crystal; symmetry; case; method; volume [Å³ per atom]; experiment
SnSi3CGe3; Pmm2; -3.6% biaxial strain in the (001) plane; PET-OMAD-S (machine-learned potential); 18; -
rock-salt ScSe; -; -; PET-OMat-S (machine-learned potential); 21; volume = 20.09 Å³/atom (diffraction)
Hg2SeTe; R3m; -; DFT (PBE); 34; -
TaW₅; P2/m; -; EAM (force field); 16; -